Calculated properties

ordered CoGe$_{0.25}$Si$_{0.75}$ (P2$_1$, #4)
functional: DFT (PBE)
V/N: 11 Å³/atom

Th$_2$Sb$_2$SeO (P2$_1$/m, #11), at p = 3 GPa
functional: r2SCAN meta-GGA
V/N: 25 Å³/atom

PtSi (P213)
functional: DFT (PBE)
V/N: 15 Å³/atom
lab value: PtSi (Pnma): volume = 14.79 Å³/atom (diffraction)

Zn2Al2O5 (P63/mmc)
functional: SevenNet-l3i5 (machine-learned potential)
V/N: 11 Å³/atom